DFT results

Hf2ZrTiO8 in C2/m (-2.25% biaxial strain in the (001) plane) was studied in DFT (PBE), where its cell volume per atom equals 12.0 Å³/atom.
Within r2SCAN meta-GGA, KMnF3 in P4/mmm is found to have a cell volume per atom of 14.6 Å³/atom. As measured, KMnF3 (Pm-3m) has a volume of 14.68 Å³/atom (240 K, diffraction).
kappa-alumina ((010) biaxial strain, ε = -2.4%) was studied in rigid-ion Morse (force field), where its cell volume per atom equals 8.5 Å³/atom. As measured, unstrained Al2O3 (Pna21) has a volume of 9.03 Å³/atom (diffraction).
In$_5$AlN$_6$ in No. 8 (under 2.5 GPa) was studied in GFN1-xTB (tight binding), where its cell volume per atom equals 16.0 Å³/atom.